{"formula": "tetragonal Ni7GaAs2", "sg": "I4/mmm, #139", "xc": "PBEsol", "energy of formation [eV per atom]": -0.3}
{"formula": "Heusler Co2TiSn", "sg": "Fm-3m", "xc": "r2SCAN", "energy of formation [eV per atom]": -0.4, "experiment": "formation enthalpy = -154 kJ/mol (powder, 298 K, high-temperature direct synthesis calorimetry)"}